DFT results

According to GW (G0W0 from r2SCAN), Ga$_{2}$GeTe$_{4}$ (I$\bar{4}$, No. 82) (start: r²SCAN) has a calculated electronic band gap of 0.74 eV.
At the r²SCAN level, LiTi$_{2}$Ir$_{3}$ (P4/mmm, No. 123) shows a calculated electronic band gap of 0.00 eV.
According to HSE06 with spin-orbit coupling, Zn$_{3}$BeSe$_{4}$ (P$\bar{4}$3m, No. 215) has a calculated electronic band gap of 2.91 eV.
According to r2SCANh, Sr$_{7}$PbNb$_{16}$O$_{32}$ (Cm, No. 8) has a calculated electronic band gap of 1.24 eV.
At the HSE06 level, terbium phosphate (I4$_{1}$/amd, No. 141) (remark: 4f levels left out) shows a calculated electronic band gap of 7.88 eV.
At the DD-RSH-CAM with spin-orbit coupling level, wurtz-stannite AgCd$_{2}$GaS$_{4}$ shows a calculated electronic band gap of 2.81 eV. In experiments on it, the optical gap is 2.15 eV (orthorhombic, 300 K).
At the r²SCAN level, Zr$_{5}$In$_{2}$C$_{3}$ (R$\bar{3}$m, No. 166) shows a calculated electronic band gap of 0.00 eV.
According to r2SCAN+D4, Ac4Ir2NCl (R-3m) (no spin) has a calculated electronic band gap of 0.00 eV.
According to HSE06, CuHg$_{2}$BS$_{4}$ (I$\bar{4}$2m, No. 121) has a calculated electronic band gap of 1.40 eV.
According to an optimally tuned hybrid with spin-orbit coupling, BaHgSe$_{2}$ (Pmc2$_{1}$, No. 26) has a calculated electronic band gap of 1.83 eV. Experimentally, it has a band gap of 1.56 eV (optical diffuse reflectance spectroscopy).
According to HSE06, tetragonal spinel lithium zinc niobate has a calculated electronic band gap of 4.64 eV.
According to r²SCAN, Ti2VRh5 (Pbam) has a calculated electronic band gap of 0.00 eV.